1. triclinic SnZr$_2$Mg$_4$SiN$_8$ (P1): mBJ electron effective mass 0.56 m0
2. 1T-stannic selenide, [1$\bar{1}$00]–[0001] shear strain: +1.8%: rev-vdW-DF2 energy relative to the unstrained structure 0.250 meV per atom, shear stress 0.164 GPa
3. hexagonal Si$_3$Sb$_4$ (P6$_3$): LAK electronic density of states near the Fermi level (within about 0.4 eV) 0.142 states/eV per atom
4. antiperovskite InLa$_3$N (Pm$\bar{3}$m): optB88-vdW V/N 27.6 Å³/atom; vs experiment: volume = 26.96 Å³/atom (diffraction)